{"compound": "Ta2Zn", "space_group": "Fmmm", "system": "+1% uniaxial strain along [010]", "method": "r2SCAN", "mean atomic volume [Å³/atom]": 17}
{"compound": "cubic Pt", "space_group": "#225", "measured": "volume 15.08 Å³/atom (diffraction)", "method": "LDA", "mean atomic volume [Å³/atom]": 15}
{"compound": "orthorhombic Al2ZnO4", "space_group": "#63", "measured": "Al2ZnO4 (Fd-3m): volume 9.46 Å³/atom (diffraction)", "method": "r2SCAN", "mean atomic volume [Å³/atom]": 9}
{"compound": "tetragonal CuCoTi2", "space_group": "#139", "method": "r2SCAN+rVV10", "mean atomic volume [Å³/atom]": 14}
{"compound": "rhombohedral Ga2Cr5C3", "space_group": "#166", "system": "at 8 gigapascals", "method": "PBEsol", "mean atomic volume [Å³/atom]": 10}
{"compound": "trigonal SnAs4Se7", "space_group": "#164", "method": "BEEF-vdW", "mean atomic volume [Å³/atom]": 26}
{"compound": "monoclinic O2BrF", "space_group": "#9", "system": "at 2 gigapascals", "method": "rev-vdW-DF2", "mean atomic volume [Å³/atom]": 15}
{"compound": "As2Sb2Te3", "space_group": "R-3m", "method": "r2SCAN+rVV10", "mean atomic volume [Å³/atom]": 29}
{"compound": "monoclinic Al2InAsSb2", "space_group": "#8", "method": "r2SCAN", "mean atomic volume [Å³/atom]": 29}
{"compound": "rhombohedral ZnS2C2Te6F6", "space_group": "#148", "method": "r2SCAN+D3(BJ)", "mean atomic volume [Å³/atom]": 23}
{"compound": "Mg2Ag3PdAl4", "space_group": "P1", "system": "+0.8% uniaxial strain along [100]", "method": "PBEsol", "mean atomic volume [Å³/atom]": 17}
{"compound": "monoclinic Ge2H2Cl4", "space_group": "#14", "method": "rVV10", "mean atomic volume [Å³/atom]": 23}